When tetragonal ordered Ba0.5Ca0.5ZrO3 (P4/mmm) (under 10 GPa pressure) is calculated with HSE06@PBE, the calculated smallest direct gap is 5.510 eV.

When orthorhombic Al4Cu2NiPt (Pmmm) (biaxially strained by -2% in the (001) plane) is calculated with r2SCAN+rVV10, the density of states within about 0.2 eV of the Fermi level is 0.240 states/eV per atom.

We ran Stillinger-Weber (force field) on zinc-blende ZnS (biaxially strained by -3.6% in the (001) plane) (remark: without LO-TO splitting) and found that its highest zone-center phonon frequency is 480 cm-1. When unstrained ZnS (F-43m) is measured, the highest zone-centre phonon is 276.9 cm⁻¹ (inelastic neutron scattering at room temperature).

We ran PBEsol on orthorhombic Sn2Ag3Pd3 (Pmm2) and found that its formation energy is -0.28 eV/atom.

When tetragonal MnLa2SiO6 (P4/mmm) is calculated with PBEsol, the formation energy is -2.86 eV/atom.

We ran PBEsol on MoCrC2S2 (P2/m) and found that its volume is 12.9 Å³/atom.

We ran r2SCAN on cubic calcium zirconium oxide and found that its volume is 13.9 Å³/atom. In the lab, it shows a volume of 12.99 Å³/atom (diffraction).

We ran PBE on rhombohedral TiRuSi4 (R-3m) (keeping the RuCoSi4 lattice) and found that its density of states within about 0.2 eV of the Fermi level is 0.509 states/eV per atom.

When Al2O3 (Pna21) (+2% biaxial strain in the (001) plane, other dimensions held) is calculated with r2SCAN, the calculated band gap is 5.56 eV. Experimentally, unstrained Al2O3 (phase not stated) has a band gap of 9.0 eV.

We ran HSE06 on monoclinic Bi3Li2NaS6 (C2/m) (biaxially strained by +3% in the (010) plane) and found that its calculated band gap is 2.05 eV.

We ran PBE on trigonal AlGa2BAs4 (P3m1) (uniaxial [1-100] strain of -4.5%) and found that its volume is 20.7 Å³/atom.

When rhombohedral ordered In0.2Ga0.4Al0.4N (R3m) is calculated with PET-OMat-S (machine-learned potential), the formation energy is -0.71 eV/atom.

We ran PBEsol on tetragonal VHfO4 (P-421m) (biaxially strained by -2% in the (001) plane) and found that its density of states within about 0.4 eV of the Fermi level is 0.349 states/eV per atom, its spin polarisation near the Fermi level is 95.99 %, its largest spin moment on one atom is 0.986 μB, its energy relative to the unstrained cell is 11.47 meV/atom and its mean in-plane stress, positive in tension is -8.205 GPa.

When AgCuHgI4 (P222) (+2.4% biaxial strain in the (100) plane) is calculated with GFN1-xTB (tight binding) (remark: without LO-TO splitting), the highest zone-center phonon frequency is 176 cm-1.

We ran PBE+U on CsCoFeF6 (C2/c) and found that its formation energy is -2.72 eV/atom.

We ran r2SCAN on trigonal CuNiPt (P3m1) and found that its density of states within about 0.2 eV of the Fermi level is 0.820 states/eV per atom, its mean Fermi velocity is 3.959 10⁵ m/s, its spin polarisation near the Fermi level is -59.87 % and its largest spin moment on one atom is 0.819 μB.

When LuOCl (P4/nmm) is calculated with PBE, the formation energy is -3.10 eV/atom. Experimentally, LuOCl (R-3m) has a formation enthalpy of -987.3 kJ/mol (solution calorimetry in 1.000 N HCl).

When orthorhombic Cd2MgS3 (Pmn21) is calculated with LDA, the volume is 23.5 Å³/atom.

When trigonal titanium(IV) sulfide (TiS2) (P-3m1) is calculated with PBE+D3(BJ), the volume is 17.9 Å³/atom. Measurements on it find a volume of 19.14 Å³/atom (diffraction).

When AgSn2As2 (R-3m) is calculated with PBEsol, the density of states within about 0.2 eV of the Fermi level is 0.373 states/eV per atom.

When cubic TiNb (Pm-3m) is calculated with PBE, the density of states within about 0.2 eV of the Fermi level is 2.077 states/eV per atom and the mean Fermi velocity is 3.706 10⁵ m/s.

We ran PBEsol on tetragonal ordered HgS0.8Te0.2 (I-4m2) and found that its volume is 27.2 Å³/atom.

We ran PET-OMat-S (machine-learned potential) on cubic chromium disilicide (CrSi2) (Fm-3m) and found that its lowest optical phonon at the zone centre (negative if imaginary) is 252.3 cm⁻¹.

We ran PBE on CaF2-type Ga2Pt (remark: without LO-TO splitting) and found that its highest zone-center phonon frequency is 162 cm-1.

We ran PBEsol on tetragonal WZrTe8 (P422) (biaxially strained by +2.4% in the (001) plane) (remark: doubtful) and found that its density of states within about 0.2 eV of the Fermi level is 0.319 states/eV per atom.

When trigonal ordered In0.25Ga0.75N (P3m1) (biaxially strained by +0.5% in the (0001) plane) is calculated with PBE, the energy relative to the unstrained cell is 0.650 meV/atom and the mean in-plane stress, positive in tension is 1.613 GPa.

We ran GFN1-xTB (tight binding) on indium(III) nitride (InN) (biaxially strained by +1.2% in the (0001) plane) (remark: without LO-TO splitting) and found that its highest zone-center phonon frequency is 424 cm-1. Measurements on InN (F-43m) find a highest zone-centre phonon of 457 cm⁻¹ (film, Raman scattering).

When orthorhombic ordered Mg0.75Zn0.25O (Cmmm) (uniaxial [010] strain of -1.6%) is calculated with PBEsol, the energy relative to the unstrained cell is 1.841 meV/atom and the uniaxial stress, positive in tension is -3.933 GPa.

When hexagonal close-packed sodium is calculated with r2SCAN (remark: doubtful), the mean Fermi velocity is 10.92 10⁵ m/s.

We ran PBE on B2 ZnY and found that its Poisson's ratio (Hill average) is 0.271, its longitudinal speed of sound in a polycrystal is 4.175 km/s, its transverse speed of sound in a polycrystal is 2.340 km/s and its elastic Debye temperature is 273.7 K. Measurements on it find a Debye temperature of 307 K (from the elastic constants, on a single crystal).

When EuFe4Si2 (P42/mnm) is calculated with PBE+U, the lattice constant a is 7.243 Å and the lattice constant c is 3.734 Å.

We ran PBE on rhombohedral ZrAl2MgO6 (R32) (under 6 GPa pressure) and found that its change in volume is -2.970 %.